First-principles data

Within vdW-DF-cx, WReO6 (space group P4/mmm) (at 9 GPa) is found to have a volume per atom of 13.1 Å^3/atom.

WMoSe2Te2 (space group P-6m2) was studied in rev-vdW-DF2, where its electron effective mass m* equals 0.69 m₀.

Within PBE+D3(BJ), HfPtSe4 (space group C2/m) (+2.4% biaxial strain in the (100) plane) is found to have a volume per atom of 23.2 Å^3/atom.

β-GaN was studied in PET-OMAD-S+D3(BJ) (machine-learned potential), where its volume per atom equals 11.2 Å^3/atom. In the lab, GaN (P63mc) shows a volume of 11.52 Å³/atom (diffraction).